PW91 run on gamma-TiH (P42/mmc), +3% biaxial strain in the (001) plane finished: electronic density of states near the Fermi level (within about 0.2 eV) = 0.644 states/eV per atom, average electron speed at the Fermi level = 2.442 10⁵ m/s, half-trace of the in-plane stress tensor (compression negative) = 4.661 GPa
PBE run on cubic Laves phase Al2Y finished: electronic density of states near the Fermi level (within about 0.2 eV) = 0.591 states/eV per atom, VRH shear modulus G = 59.77 GPa, E_VRH = 143.6 GPa, elastic stiffness constant C11 = 172.6 GPa, elastic stiffness constant C12 = 33.64 GPa, elastic stiffness constant C44 = 54.04 GPa; vs observed: C11 171 GPa
PBEsol run on MnNbP2 (P-3m1) finished: electronic density of states near the Fermi level (within about 0.2 eV) = 0.575 states/eV per atom, average electron speed at the Fermi level = 3.130 10⁵ m/s, spin polarization near the Fermi level = -12.03 %, largest atomic spin magnetic moment = 2.115 Bohr magnetons
LAK run on AlVO4 (Cmmm) finished: harmonic mean of the directional hole effective masses = 1.767 m0
PBE+U run on GeCr3MnO7 (P63) finished: heat of formation = -2.00 eV/atom
PBE run on trirutile Cr2O6Te (remark: not the ground state) finished: a = 4.595 angstrom, unit-cell parameter c = 9.153 angstrom, calculated density = 5.630 g/cm3, avg. NN distance r_NN = 1.972 angstrom; vs observed: a = 4.546, c = 9.014 Å (diffraction)
PBEsol run on La4O3S3 (P2/m), at p = 6 GPa finished: average volume per atom = 19.7 Å^3/atom
r2SCAN+rVV10 run on Ge2InS5Sb (P3m1) finished: average volume per atom = 22.1 Å^3/atom